DFT results

1. WO3 [P4/nmm]: PET-MAD-S 1.6 (machine-learned potential) bulk modulus 147 GPa; vs experiment: WO3 (P21/c): bulk modulus 27 GPa
2. CuCaAlAs2 [Pmmm]: DFT-PBE density 3.577 g/cm³, mean distance to the nearest neighbour 2.649 Å, lattice constant a 3.746 Å, lattice constant b 4.928 Å, lattice constant c 7.054 Å, mean distance from the Cu site to its 4 nearest neighbours 2.546 Å
3. rhombohedral Sb [R-3m], +2.4% biaxial strain in the (0001) plane: DFT-PBEsol volume 30.5 Å³/atom; vs experiment: unstrained Sb (R-3m): volume 30.21 Å³/atom (299 K, diffraction)
4. GeSe, 2D sheet, uniaxially strained by +2.25% along a shortest lattice vector, transverse dimensions unchanged: DFT-PBEsol lowest optical phonon at the zone centre (negative if imaginary) 52.09 cm⁻¹
5. Bi2S3, 2D sheet, cell parameters taken from Bi2Se3: LAK electron affinity 5.55 eV
6. ordered RuNiSi0.5Ge1.5 [Pm]: PET-OMat-S (machine-learned potential) volume 14.0 Å³/atom
7. MgZnPI [P3m1], +1.6% biaxial strain parallel to (0001): DFT-PBEsol volume 28.5 Å³/atom
8. TlInSe3 [R3m]: PBE+D3(BJ) formation energy -0.30 eV/atom
9. Co2Ni3Al5 [Cmmm]: PET-OMat-S (machine-learned potential) formation energy -0.63 eV/atom
10. RuWCN [Pmm2]: SevenNet-l3i5 (machine-learned potential) lowest optical phonon at the zone centre (negative if imaginary) -319.5 cm⁻¹
11. AuAg [R-3m]: DFT-PBEsol (remark: doubtful: it includes the strain energy of another functional's geometry) formation energy -0.02 eV/atom; vs experiment: Ag0.5Au0.5 (alloy, Fm-3m): formation enthalpy -0.95 kcal/mol (solid solution)
12. zinc-blende BP [F-43m], +2.4% biaxial strain in the (110) plane: DFT-PBEsol volume 12.0 Å³/atom; vs experiment: unstrained BP (F-43m): volume 11.68 Å³/atom (diffraction)